1. trigonal Zn₃SeTe₂ (P3̄m1, trigonal): DFT-PBEsol volume 21 Å³/atom
2. tetragonal Pb₃Ti₂SnO₉ (P4mm, tetragonal), biaxially strained by -2% in the (100) plane: DFT-PBEsol volume 13 Å³/atom
3. rhombohedral InGa₂Al₂Sb₅ (R3m, rhombohedral), biaxially strained by +2% in the (0001) plane: DFT-PBE volume 32 Å³/atom
4. vacancy-ordered double perovskite Cs2SnCl6 (Fm-3m): DFT-PBEsol volume 31 Å³/atom [experiment: volume = 30.97 Å³/atom (diffraction)]
5. orthorhombic La₂Ti₂O₇ (Cmc2₁, orthorhombic): DFT-PBE volume 13 Å³/atom [experiment: La2Ti2O7 (P21): volume = 12.65 Å³/atom (diffraction)]
6. rhombohedral Zn₂STe (R3m, rhombohedral): DFT-PBEsol volume 23 Å³/atom
7. monoclinic ScGa₂AlN₄ (Pm, monoclinic): PET-MAD-S 1.6 (machine-learned potential) volume 12 Å³/atom
8. zinc-blende CdS, biaxially strained by -0.75% in the (111) plane: DFT-PBEsol volume 25 Å³/atom [experiment: unstrained CdS (F-43m): volume = 24.81 Å³/atom (diffraction)]
9. fluorite-type SnO₂ (Fm3̄m, cubic): BLYP volume 12 Å³/atom [experiment: SnO2 (P42/mnm): volume = 11.91 Å³/atom (diffraction)]
10. monoclinic RuCo₂NiSi₈ (C2/m, monoclinic), biaxially strained by +1% in the (010) plane: revPBE volume 14 Å³/atom
11. orthorhombic HfZr₂TiSi₄ (Pmm2, orthorhombic), pressurized to 8 GPa: DFT (LDA) volume 15 Å³/atom
12. orthorhombic Sn₂GeSi₅ (Cmm2, orthorhombic): DFT-PBEsol volume 24 Å³/atom
13. orthorhombic Sc₂NbVAl₄Sb₄ (C222, orthorhombic): DFT-PBEsol volume 19 Å³/atom
14. InGa2As3 (Imm2): GFN1-xTB (tight binding) volume 24 Å³/atom
15. Ge5C3 (Cm): GFN1-xTB (tight binding) volume 15 Å³/atom
16. CuAu-ordered GaInP2 (P-4m2), +0.8% biaxial strain in the (001) plane: DFT-PBEsol volume 23 Å³/atom
17. hexagonal ZrMoN₂ (P6̄m2, hexagonal), pressurized to 7.5 GPa: DFT-PBEsol volume 10 Å³/atom
18. monoclinic ZnSnO₃ (C2/m, monoclinic), uniaxial strain ε = +3.6% along [010]: DFT-r2SCAN volume 12 Å³/atom
19. tetragonal Ba₂HfPbO₆ (P4/mmm, tetragonal), uniaxial strain ε = +3% along [100]: SevenNet-l3i5 (machine-learned potential) volume 16 Å³/atom
20. hexagonal Na₂MgSn (P6₃/mmc, hexagonal), biaxially strained by -1.5% in the (0001) plane: PET-OMat-S (machine-learned potential) volume 27 Å³/atom [experiment: unstrained Na2MgSn (P63/mmc): volume = 27.85 Å³/atom (293 K, diffraction)]
21. orthorhombic LuCrO₃, pressurized to 6 GPa: DFT-PBEsol (remark: not the ground state) volume 10 Å³/atom
22. orthorhombic PdNi₃ (Cmmm, orthorhombic), biaxially strained by -1.2% in the (100) plane: DFT-PBEsol volume 11 Å³/atom
23. C11b NbSi₂, biaxially strained by -0.5% in the (001) plane: DFT-PBE volume 15 Å³/atom [experiment: unstrained NbSi2 (P6222): volume = 14.60 Å³/atom (diffraction)]
24. trigonal Ge₅Si₃ (P3m1, trigonal): DFT-PBEsol volume 22 Å³/atom
25. tetragonal ZrSnS₄ (P4̄m2, tetragonal): DFT-PBE volume 22 Å³/atom
26. RbSn2PCl6 (P4/mmm), +2.4% biaxial strain in the (100) plane: MACE-MPA-0 (machine-learned potential) volume 34 Å³/atom
27. orthorhombic V₂H (C222, orthorhombic): DFT-r2SCAN volume 10 Å³/atom
28. tetragonal Hf₂Nb₂CrN₅ (I4/mmm, tetragonal): DFT-PBEsol volume 11 Å³/atom
29. monoclinic OsRuAs₄ (P2/m, monoclinic): DFT-PBE volume 17 Å³/atom
30. orthorhombic KTaO₃ (Cmcm, orthorhombic): DFT-PBE volume 21 Å³/atom [experiment: KTaO3 (Pm-3m): volume = 12.69 Å³/atom (298 K, diffraction)]
31. rhombohedral Ba₂OS (R3̄m, rhombohedral): DFT-PBEsol volume 26 Å³/atom
32. Sb2Se8I (I422): DFT-PBE volume 30 Å³/atom